[RPBE] L10 NiFe (No. 123): magnetization M = 1.6 μB per atom [experimental value: Fe0.5Ni0.5 (alloy, Fm-3m): saturation moment per atom 1.65 μB (magnetisation)]
[PBE] L12 Ni₃Ge, at the lattice parameters of Ni₃Si (remark: doubtful): N(E) within ~0.2 eV of EF = 0.469 states/eV per atom
[PBE] GeSnO₄ (No. 65): ρ = 6.335 g/cm³, average distance from each atom to its closest neighbor = 1.952 Å, cell length a = 6.527 Å, cell length b = 6.645 Å, lattice constant c = 3.087 Å, average of the 6 shortest interatomic distances from the Ge site = 1.946 Å
[MEAM (force field)] MnCo₃ intermetallic (No. 166), -1% (0001) biaxial strain: volume = 11 Å³ per atom
[PW91] SnMgO₂ (tin magnesium oxide), two-dimensional structure, at the lattice parameters of SnCdO₂ (remark: doubtful): CBM depth below vacuum = 2.0 eV
[PBEsol] BaMnSb₂ (barium manganese antimonide) (No. 139), uniaxial [110] strain of +1.5%, laterally clamped: calculated VBM–CBM gap = 0.0 eV
[AM05] body-centered cubic Na: C44 = 7.04 GPa, isotropic Poisson ratio (VRH) = 0.295 [experimental value: C44 4.19 GPa (cubic, single crystal, 299 K), Poisson's ratio 0.34]
[GFN1-xTB (tight binding)] NaCdC₁₂ (sodium cadmium carbide) (No. 191): N(E) within ~0.4 eV of EF = 0.105 states/eV per atom, modulus of rigidity (Hill average) = 64.39 GPa, E_Hill = 161.4 GPa, C11 = 650.4 GPa, C12 = 180.6 GPa, C13 = 3.56 GPa
[PBEsol] Pb₂FeTaO₆ (lead iron tantalum oxide) (No. 123) (remark: not the ground state): enthalpy of formation = -1.8 eV per atom
[r2SCAN] TaV₂C₃ (tantalum vanadium carbide) (No. 187): calculated VBM–CBM gap = 0.0 eV
[PBEsol] MoAg intermetallic (No. 65), sheared by +2.25% between the [010] and [100] axes: average distance from each atom to its closest neighbor = 2.602 Å, shortest bond length from Mo to its first coordination sphere = 2.602 Å, distance from Mo to its farthest first-shell neighbor = 3.346 Å
[optB88-vdW] TaNbW₂S₄Se₄ (No. 187), +0.8% (0001) biaxial strain (remark: doubtful: it includes the strain energy of another functional's geometry): E(ε) − E(0) = -5.241 meV atom⁻¹
[LDA] HfNbV₂O₈ (hafnium niobium vanadium oxide) (No. 12), ISPIN = 1: total energy referenced to the ferromagnetically initialised calculation = 209.2 meV per V atom
[PBE] Cd₄ZnO₅ (cadmium zinc oxide) (No. 166) (remark: doubtful: it includes the strain energy of another functional's geometry): enthalpy of formation = -1.0 eV per atom
[PBEsol] HfVCSi (No. 160): magnetization M = 0.1 μB per atom
[rev-vdW-DF2] WMoO₆ (tungsten molybdenum oxide) (No. 74), P = 4.5 GPa (remark: doubtful: the gap is so narrow that the bands may be crossed or inverted): calculated VBM–CBM gap = 0.1 eV
[PBEsol] Bi₂RuFeO₆ (bismuth ruthenium iron oxide) (No. 146), -1.2% (0001) biaxial strain: magnetization M = 0.4 μB per atom
[GFN1-xTB (tight binding)] InGaPAs (No. 160), -0.5% (0001) biaxial strain: E(ε) − E(0) = 0.447 meV atom⁻¹, mean in-plane stress (negative in compression) = -0.578 GPa
[LDA] MnS2 (Pa-3): N(E) within ~0.4 eV of EF = 0.764 states/eV per atom, spin polarisation in the vicinity of the Fermi level = -93.93 %, largest local magnetic moment (spin contribution) = 1.068 μ_B [experimental value: MnS2 (pyrite, Pa-3): ordered moment 5 μB (for Mn)]
[PET-OMAD-S (machine-learned potential)] Hf2GeSiO8 (Pmmm): modulus of rigidity (Hill average) = 96.36 GPa, E_Hill = 253.2 GPa, isotropic Poisson ratio (VRH) = 0.314, longitudinal sound speed in the polycrystalline material = 6.840 km/s, polycrystalline shear wave velocity = 3.563 km/s, Debye temperature from elastic constants = 539.0 K
[PET-MAD-S 1.6 (machine-learned potential)] clinoenstatite-type MgGeO₃, ε_[001] = +1.2%, uniaxial: volume = 11 Å³ per atom [experimental value: unstrained MgGeO3 (C2/c): volume 10.88 Å³/atom (293 K, diffraction)]
[PBE] Ni₂MnIn intermetallic (No. 131): N(E) within ~0.4 eV of EF = 0.682 states/eV per atom, spin polarisation in the vicinity of the Fermi level = -29.19 %, largest local magnetic moment (spin contribution) = 3.702 μ_B [experimental value: Ni2MnIn (Fm-3m): ordered moment 3.7 μB (for Mn, 15 K, XMCD)]
[SCAN] CoAg (P-6m2): volume = 14 Å³ per atom
[PET-MAD-S 1.6 (machine-learned potential)] GeHf₂N₄ (No. 122): modulus of rigidity (Hill average) = 99.88 GPa, E_Hill = 252.9 GPa, C11 = 300.5 GPa, C12 = 148.2 GPa, C13 = 100.1 GPa, C33 = 323.8 GPa
[PBEsol] GaAl₅P₆ (gallium aluminum phosphide) (No. 8) (remark: doubtful): CBM effective mass = 0.33 mₑ
[PET-OMat-S (machine-learned potential)] Sr₂MnCoO₆ (strontium manganese cobalt oxide) (No. 123), sheared by +1.8% between the [100] and [001] axes: E(ε) − E(0) = 1.031 meV atom⁻¹, tangential stress = 1.572 GPa
[PBE] GaP (gallium phosphide): static relative permittivity = 13 [experimental value: static permittivity 11.1 (zincblende, 300 K)]
[PET-OMat-S (machine-learned potential)] Ba₂PbHf₃O₉ (barium lead hafnium oxide) (No. 123), -0.75% (110) biaxial strain: E(ε) − E(0) = 1.623 meV atom⁻¹, mean in-plane stress (negative in compression) = -2.419 GPa
[LDA] AlB₃N₄ (No. 25): volume = 10 Å³ per atom
[PET-MAD-S 1.6 (machine-learned potential)] CsRbAgInI₆ (No. 216): volume = 41 Å³ per atom
[PBEsol] ZrSi₂O₆ (No. 21) (remark: doubtful): reciprocal of the direction-averaged inverse hole effective mass = 1.931 mₑ
[PET-OMAD-S (machine-learned potential)] AlCu intermetallic (No. 123), -2% (110) biaxial strain (remark: doubtful: it relaxed to a cell whose proportions differ from the given one's by over 8%): volume = 13 Å³ per atom [experimental value: unstrained AlCu (C2/m): volume 14.03 Å³/atom (diffraction)]